Calculated properties

DFT (PBEsol) run on Sn2Ge3Si7 (space group Cm), +3% axial strain in the [001] direction finished: DOS near EF (about ±0.4 eV) = 0.201 states/eV per atom, total energy per atom referenced to zero strain = 7.899 meV/atom, uniaxial stress (+ tensile, − compressive) = 3.809 GPa
DFT-LDA run on CuNi (space group P-6m2), on the lattice of PdNi finished: average band velocity magnitude at EF = 2.779 10⁵ m/s, largest atomic spin magnetic moment = 0.136 μB
PET-MAD-S 1.6 (machine-learned potential) run on TiZr5N6 (space group C2/m) (remark: without LO-TO splitting) finished: highest phonon wavenumber at q = 0 (without LO–TO splitting) = 526 cm-1
DFT (PBE) run on Ba3Ca3AlBiO2 (space group P-4m2) finished: V/N = 28 Å3/atom
HSEsol run on Sn2SeS, sheet, on the lattice of Ge2SeS finished: CBM depth below vacuum = 3.0 eV
DFT-LDA run on InGaP2 (space group Cm) finished: calculated smallest direct gap = 0.853 eV; vs experimental value: InGaP2 (alloy, F-43m): band gap 1.9 eV (295 K)
HSE03 run on SnPtTe4, two-dimensional structure, biaxially strained in plane by +3.6% finished: calculated smallest direct gap = 0.776 eV
DFT (PBE) run on Ba2ZnTeO6 (space group Fm-3m), under biaxial strain of +2% in the (001) plane, other dimensions fixed finished: total energy per atom referenced to zero strain = 7.601 meV/atom, mean biaxial stress (tension positive) = 3.889 GPa
DFT (PBEsol) run on In2GaPSb2 (space group Imm2) finished: V/N = 29 Å3/atom
HSEsol run on KLaCrO4 (space group Cmmm), ferromagnetically ordered finished: largest atomic spin magnetic moment = 2.733 μB
PBE+U run on LaCr3B4O12 (space group R32) finished: calculated gap between occupied and unoccupied bands at the sampled k-points (may overestimate the band gap, reported as 0 below 0.1 eV) = 2.92 eV
revPBE run on Ga5AlN6 (space group Cm) finished: CBM effective mass = 0.18 m_e
PBE0@PBE run on Mo2SSe3, sheet, -1.5% biaxial strain in its plane finished: calculated VBM–CBM gap = 2.8 eV
SCAN run on MnCoNi6 (space group R-3m) finished: DOS near EF (about ±0.2 eV) = 1.071 states/eV per atom, spin polarisation in the vicinity of the Fermi level = -71.75 %, largest atomic spin magnetic moment = 3.652 μB
r2SCAN meta-GGA run on Zn7S4Se3 (space group R3m), (0001) in-plane biaxial strain of +0.8% finished: hole effective mass (harmonic mean over directions) = 0.423 m_e, total energy per atom referenced to zero strain = 1.094 meV/atom, mean biaxial stress (tension positive) = 1.223 GPa
DFT (PBEsol) run on Sn2GePb (space group P-4m2) finished: B0 = 42 GPa
DFT (PBEsol) run on MnCoAl2 (space group P4/mmm) finished: formation enthalpy = -0.4 eV atom⁻¹
EAM (force field) run on CoNiCu2 (space group Pmm2), +0.5% axial strain in the [001] direction finished: V/N = 12 Å3/atom
PBEsol+D3(BJ) run on trigonal Te (space group P3121), +1% biaxial strain in the (0001) plane finished: lowest optical phonon frequency at Γ (imaginary shown as negative) = 80.93 cm-1
DFT (PBEsol) run on Li2MgSb (space group P4/mmm), with the lattice vectors of Li2MgBi finished: calculated VBM–CBM gap = 0.0 eV
DFT (PBE) run on copper scandium oxide (space group P4/mmm) finished: formation enthalpy = -1.8 eV atom⁻¹
DFT (PBE) run on Cr2CN (space group R-3m), spins ferromagnetic finished: formation enthalpy = -0.1 eV atom⁻¹
PBE+D3(BJ) run on AlGaZnO4 (space group R3m) (remark: doubtful) finished: hole effective mass (harmonic mean over directions) = 1.188 m_e
DFT (PBEsol) run on CuAu-ordered InGaSb2 (space group P-4m2) (remark: without LO-TO splitting) finished: highest phonon wavenumber at q = 0 (without LO–TO splitting) = 200 cm-1
SevenNet-l3i5 (machine-learned potential) run on NaReO4 (space group I41/a), on the lattice of AgReO4 finished: B0 = 21 GPa
DFT (PBE) run on CdGa2SnO6 (space group P-6m2), 9 GPa finished: V/N = 12 Å3/atom
GW (G0W0 from PBE) run on h-boron nitride (space group P6_3/mmc) finished: calculated smallest direct gap = 5.134 eV; vs experimental value: BN (hexagonal (layered), P63/mmc): smallest direct gap 6.42 eV (film, 300 K, photocurrent excitation spectroscopy)
DFT (PBE) run on pyrite-type palladium disulfide finished: DOS near EF (about ±0.4 eV) = 0.575 states/eV per atom
DFT (PBE) run on Y2Al5BN8 (space group P3m1), with the lattice vectors of Sc2Al5BN8 finished: CBM effective mass = 0.41 m_e
PBE+D3 run on GaInAl2N4 (space group P4/mmm), at 2 GPa finished: CBM effective mass = 0.27 m_e
GFN1-xTB (tight binding) run on TiS3 (space group P21/m) (remark: doubtful) finished: calculated VBM–CBM gap = 0.6 eV; vs experimental value: band gap 0.9 eV (77 K, photocurrent spectroscopy)
DFT (PBE) run on Ti2HfCN2 (space group P-3m1), with the lattice vectors of Ti2VCN2 finished: DOS near EF (about ±0.2 eV) = 0.306 states/eV per atom, unscreened plasma energy averaged over polarisation directions = 6.658 eV, in-plane Drude plasma frequency = 6.951 eV, Drude plasma frequency for light polarized along c = 6.028 eV, bulk resistivity × MFP, directional mean = 8.519 10⁻¹⁶ Ω m², bulk resistivity × MFP, basal plane = 7.870 10⁻¹⁶ Ω m²